Calculated properties

Ag3VO4 (silver orthovanadate) (space group P-1, #2), (001)-plane biaxial strain: +2% / PET-OMAD-S (machine-learned potential) / average volume per atom 14.2 A^3/atom; vs observed: unstrained Ag3VO4 (C2/c): volume 14.55 Å³/atom (153 K, diffraction)
Al3Ga2PAs4 (space group R3m, #160) / GFN1-xTB (tight binding) / average volume per atom 22.4 A^3/atom
AlInO3 (space group R3c) / TASK / computed bandgap 4.01 eV
CdLaScO4 (space group I4mm, #107) / SCAN / m_e* 0.68 m_0